DFT results

[DFT-PBEsol] SrSn4Se5 (space group Immm, no. 71), uniaxial strain ∥ [010]: -2%: atomic volume = 27 A^3/atom
[PET-OMAD-S (machine-learned potential)] bcc Cr: atomic volume = 11 A^3/atom; vs experiment: volume 11.99 Å³/atom (diffraction)
[DFT-PBEsol] Li4AgCl5 (space group R3m, no. 160): atomic volume = 21 A^3/atom
[PET-MAD-S 1.6 (machine-learned potential)] Hf2ZnAl3 (space group R-3m, no. 166): atomic volume = 17 A^3/atom